| crystal | space group | measured | theory | remark | result |
|---|---|---|---|---|---|
| MgCd₂S₂Se | No. 44 | - | HSE06 | - | lowest optical phonon at the zone centre (negative if imaginary) 53.15 cm⁻¹ |
| CuTaN₂ | No. 123 | CuTaN2 (R-3m): volume 12.38 Å³/atom (293 K, diffraction) | PET-OMat-S (machine-learned potential) | - | volume 10 Å³/atom |
| ordered Cd₀.₅Hg₀.₅S | No. 160 | - | r²SCAN | without LO-TO splitting | highest zone-center phonon 291 cm-1 |
| BaAg₃Sn | No. 42 | - | HSEsol | - | volume 25 Å³/atom |